Calculated properties

PBE+D3 run on epsilon-FeSi (space group P2₁3, #198) finished: total magnetic moment per atom = 0.00 Bohr magnetons per atom [measured: FeSi (phase not stated): saturation moment per atom 0.1 μB (5 K, disordered alloy, per Fe atom, magnetisation measurements)]
AM05 run on rock-salt LaSb (space group Fm-3m) finished: a-axis length = 6.460 Å [measured: a = 6.49 Å (rock salt)]
LAK run on half-Heusler HfPdSn finished: volume = 22.0 Å³ per atom [measured: volume 20.83 Å³/atom (diffraction)]
BLYP run on perovskite KNiF₃ finished: calculated minimum direct energy gap = 1.58 eV [measured: band gap 6.2 eV (cubic perovskite, approximate value)]
B3LYP run on Ba₂GaSe₄ (space group P2₁/c, #14) finished: calculated band-gap energy = 2.41 eV [measured: band gap 1.63 eV (UV/vis/NIR diffuse reflectance)]
HSE06 run on hausmannite (Mn₃O₄), on the r2SCAN+U structure finished: calculated minimum direct energy gap = 2.79 eV
BLYP run on MnGa₄ (space group Im-3m, #229) finished: spin magnetic moment of Mn = 1.31 μB [measured: ordered moment 0.8 μB (cubic PtHg4 type, for Mn, 1.5 K, neutron powder diffraction)]
BLYP run on full-Heusler Ru₂VSi finished: formation energy per atom = -0.40 eV atom⁻¹
HSE06 run on tetragonal AgGaS₂ finished: formation energy per atom = -0.64 eV atom⁻¹ [measured: formation enthalpy -302.8 kJ/mol, or -0.7846 eV/atom (298 K, EMF)]
r2SCAN+D4 run on α-Fe2O3 (space group R-3c) finished: a-axis length = 4.997 Å, c = 13.718 Å [measured: a = 5.035 Å (hematite, powder, natural sample, XRD Rietveld refinement)]
vdW-DF2 run on BiPS₄ (space group Ibca, #73) finished: volume = 26.9 Å³ per atom [measured: volume 24.13 Å³/atom (diffraction)]
SCAN run on ilmenite MgTiO₃ (remark: without LO-TO splitting) finished: highest optical phonon frequency at Γ = 723 cm^-1 [measured: highest zone-centre phonon 714 cm⁻¹ (powder, 293 K, Raman spectroscopy)]
optB88-vdW run on TlCr₅Se₈ (space group C2/m, #12) finished: calculated minimum direct energy gap = 0.64 eV
rVV10 run on Eu (space group Im-3m) finished: C33 = 23.5 GPa, C44 = 20.7 GPa, C66 = 20.7 GPa
DD-RSH-CAM with spin-orbit coupling run on KH3Se2O6 (space group Pbcn), on the r2SCAN+rVV10 structure finished: calculated band-gap energy = 8.28 eV [measured: optical gap 4.88 eV (single crystal, 293 K, optical absorption edge)]
HSEsol run on B2 YAu finished: a-axis length = 3.557 Å [measured: a = 3.559 Å (CsCl type, 298 K)]